First-principles data

formula	symmetry	system	measured	method	remark	result
CdGa2Se2	R-3m	-	-	r2SCAN	-	E_f -0.42 eV atom⁻¹
Gd3GaO	Pm-3m	-2.4% axial strain in the [001] direction	-	PBEsol	not the ground state; without LO-TO splitting	ω_max(Γ) 471 cm⁻¹
InGa2AlP4	P3m1	-	-	PBEsol+SOC	doubtful: it includes the strain energy of another functional's geometry	E_f -0.37 eV atom⁻¹
Ag2SnPbBr6	Cm	-	-	r2SCAN	without LO-TO splitting	ω_max(Γ) 155 cm⁻¹
HfAuAg2	I4/mmm	-	-	PBEsol	-	intrinsic resistivity at 300 K 28.3 micro-ohm cm
MgPd2Sn	Fm-3m	-	-	HSE06	-	calculated band-gap energy 0.00 eV
NaAgYInI6	R3	-	-	PBEsol	-	lowest q = 0 optical phonon frequency ν_opt (minus sign if imaginary) 27.21 cm⁻¹
La2YAlN	P4/mmm	-	-	PBEsol	-	K0 78 GPa
V6CN2	P312	-	-	r2SCAN+SOC	-	cell volume per atom 10.5 A^3/atom
Au2PdSn	R3m	-	-	PBEsol+DMFT	-	calculated band-gap energy 0.00 eV
MgCdTe2	P-4m2	-	-	vdW-DF-cx	-	cell volume per atom 34.1 A^3/atom
anti-CdI2-type ditantalum carbide	-	-	formation enthalpy -47.2 kcal/mol (298 K)	BEEF-vdW	-	E_f -0.64 eV atom⁻¹
Ti8ZnPt3	C2/m	-	-	r2SCAN	-	E_f -0.62 eV atom⁻¹
lunar caustic	R-3c	-	-	HSEsol	-	calculated smallest direct gap 3.594 eV
IrSnTe4	C2/m	+4.5% axial strain in the [001] direction	-	PBEsol	without LO-TO splitting	ω_max(Γ) 169 cm⁻¹
ZrRu2Sn	Fm-3m	-0.5% biaxial strain in the (001) plane	-	HISS	-	lowest q = 0 optical phonon frequency ν_opt (minus sign if imaginary) 195.6 cm⁻¹
Ir2Al2Ge	P-3m1	-	-	BEEF-vdW	-	cell volume per atom 16.0 A^3/atom
LaNi4Cu	F-43m	-	LaNi4Cu (P6/mmm): formation enthalpy -143.1 kJ/mol, or -0.2472 eV/atom (298 K)	TM	-	E_f -0.11 eV atom⁻¹
In2GaAsSb2	P3m1	-0.75% biaxial strain in the (0001) plane	-	PBEsol	without LO-TO splitting	ω_max(Γ) 214 cm⁻¹
SrCaS2O8	R-3	-	-	r2SCAN+D4	-	static k value 8.7
bcc molybdenum	-	-0.5% axial strain in the [110] direction	Mo (Im-3m): product of resistivity and mean free path 7.7 10⁻¹⁶ Ω m² (film, 295 K, by Fuchs' model, Fuchs-Sondheimer fit of resistivity against thickness); unstrained Mo (Im-3m): plasma energy 7.5 eV	r2SCAN	-	mean density of states in a window of roughly ±0.2 eV centred on EF 0.567 states/eV per atom; average Fermi velocity 8.406 10⁵ m/s; direction-averaged Drude plasma frequency 8.710 eV; directionally averaged resistivity–mean free path product 6.207 10⁻¹⁶ Ω m²; energy relative to the unstrained structure 0.402 meV atom⁻¹; uniaxial stress σ (positive in tension) -1.661 GPa
GaAlSb2	R3m	-	-	LDA	-	calculated band-gap energy 0.37 eV
NaKSe	F-43m	-	-	HSE06	-	E_f -1.13 eV atom⁻¹
CuAlI4	I-4	-	-	r2SCAN+D3(BJ)	-	cell volume per atom 36.0 A^3/atom
Fr2Ga2P2O	C2/m	-	-	PBEsol	without LO-TO splitting	ω_max(Γ) 623 cm⁻¹
KIrS2	P-3m1	-	-	TM	-	cell volume per atom 20.1 A^3/atom
ordered MgS0.5Se0.5	R-3m	under 2.5 GPa	-	PBEsol	-	lowest q = 0 optical phonon frequency ν_opt (minus sign if imaginary) 147.3 cm⁻¹; lattice thermal conductivity (κxx + κyy + κzz)/3 at 300 K 7.643 W/m-K; phonon thermal conductivity κph in the plane normal to c at 300 K 7.503 W/m-K; lattice contribution to the c-axis thermal conductivity at 300 K 7.922 W/m-K; directionally averaged lattice thermal conductivity at 300 K without isotope scattering 7.938 W/m-K
V2SiSb3	P-4m2	-	-	PBEsol	-	cell volume per atom 18.1 A^3/atom
NbSi2C3	P3m1	-	-	vdW-DF	-	cell volume per atom 12.2 A^3/atom
ordered ScAl0.25Ga0.75	Cm	-	-	PBEsol	-	mean density of states in a window of roughly ±0.2 eV centred on EF 0.993 states/eV per atom
Hf3PtS3Se5	P3m1	-	-	rVV10	-	E_f -1.16 eV atom⁻¹
Ta2Ti2CN	P-3m1	-	-	vdW-DF3-opt1	-	cell volume per atom 12.9 A^3/atom